DFT results

## ordered Si0.75Ge0.25O2 (R-3, rhombohedral), +3% biaxial strain in the (0001) plane, other dimensions held
rev-vdW-DF2 results
electron effective mass m*: 0.30 m_e

## molybdenum diphosphide (C2/m, monoclinic), +1.12% shear strain between [010] and [001]
optB88-vdW results
computed Eg: 0.00 eV
measured: unstrained MoP2 (orthorhombic Cmc21): band gap 0 eV (metallic, no gap)